DFT results

Cu<sub>2</sub>Al<sub>2</sub>S<sub>3</sub>Te (space group C2, No. 5), +2.25% biaxial strain in the (100) plane, other dimensions held; DFT-HSE06; calculated E<sub>g</sub>^dir 2.314 eV
Ga2Hf2O7 (space group C2/m); evGW@r²SCAN; calculated E<sub>g</sub>^dir 5.046 eV
Mo<sub>3</sub>S<sub>3</sub>Se<sub>2</sub>Te (space group Cm, No. 8), -1.5% biaxial strain in the (001) plane; SCAN0; calculated E<sub>g</sub>^dir 2.706 eV
ZnCdTe2 (space group Pmc21); DFT-r2SCAN; calculated E<sub>g</sub>^dir 1.397 eV
Li<sub>2</sub>BaCaAs<sub>2</sub> (space group P-3m1, No. 164); r²SCANh; calculated E<sub>g</sub>^dir 1.752 eV
Rb<sub>2</sub>NaRhI<sub>4</sub>Br<sub>2</sub> (space group C2/m, No. 12); DD-r²SCANH; calculated E<sub>g</sub>^dir 3.483 eV
NaCdPSe<sub>4</sub> (space group I-4, No. 82), on the lattice of NaCdPS4; DFT-HSE06; calculated E<sub>g</sub>^dir 3.023 eV
CdHgS<sub>2</sub> (space group Pmn2<sub>1</sub>, No. 31); DFT-HSE06; calculated E<sub>g</sub>^dir 1.209 eV
CsCuS (space group Cmcm, No. 63), +2.4% uniaxial strain along [010], other dimensions held; DFT-PBEsol; calculated E<sub>g</sub>^dir 1.485 eV
NaGeAs (space group P6<sub>3</sub>mc, No. 186); DFT-HSE06; calculated E<sub>g</sub>^dir 1.177 eV
Lu<sub>4</sub>C<sub>3</sub> (space group I-43d, No. 220); DFT-r2SCAN; calculated E<sub>g</sub>^dir 0.798 eV
Rb<sub>2</sub>GeF<sub>4</sub>Br<sub>2</sub> (space group I4/mmm, No. 139), +1.5% biaxial strain in the (100) plane; DFT-PBEsol; calculated E<sub>g</sub>^dir 3.891 eV
Li<sub>2</sub>MgCdN<sub>2</sub> (space group R3m, No. 160); r²SCANh; calculated E<sub>g</sub>^dir 1.470 eV
Ca<sub>2</sub>Zn<sub>2</sub>S<sub>3</sub>Se (space group Pm, No. 6); HISS+SOC; calculated E<sub>g</sub>^dir 2.976 eV
Al<sub>3</sub>P<sub>2</sub>Bi (space group P-4m2, No. 115), on the lattice of Al3P2Sb; DFT-HSE06; calculated E<sub>g</sub>^dir 0.725 eV
CsRbAg<sub>2</sub>BrCl<sub>3</sub> (space group Cm, No. 8); DFT-HSE06; calculated E<sub>g</sub>^dir 3.686 eV
Cs<sub>4</sub>PI (space group R-3m, No. 166); DFT-HSE06; calculated E<sub>g</sub>^dir 0.741 eV; hole conductivity effective mass (directional harmonic mean) 2.290 m_0; Voigt–Reuss–Hill shear modulus 3.38 GPa; isotropic Young's modulus in the Voigt–Reuss–Hill (VRH) scheme 8.82 GPa; elastic stiffness coefficient c<sub>11</sub> 12.62 GPa; elastic stiffness coefficient c<sub>12</sub> 6.45 GPa
ZrGeO<sub>4</sub> (space group Cmmm, No. 65); mBEEF; calculated E<sub>g</sub>^dir 2.034 eV
GaAl<sub>2</sub>P<sub>3</sub> (space group Imm2, No. 44), -2% uniaxial strain along [100]; PBEsol+D3(BJ); calculated E<sub>g</sub>^dir 1.647 eV
BaCu2Se2 (space group P-3m1); DFT-HSE06; calculated E<sub>g</sub>^dir 1.669 eV [measured: BaCu2Se2 (Pnma): band gap = 1.8 eV (powder, 295 K, diffuse reflectance)]
half-Heusler HfPdSn, -2.4% biaxial strain in the (111) plane; GLLB-SC; calculated E<sub>g</sub>^dir 1.117 eV
Tl2PtBr5Cl (space group I4mm); DFT-PBEsol; calculated E<sub>g</sub>^dir 1.027 eV
AuCN (space group P6mm, No. 183); HSE06+D3(BJ); calculated E<sub>g</sub>^dir 2.133 eV
LuTaSe<sub>4</sub> (space group P2/c, No. 13), -2% uniaxial strain along [010]; TASK; calculated E<sub>g</sub>^dir 1.316 eV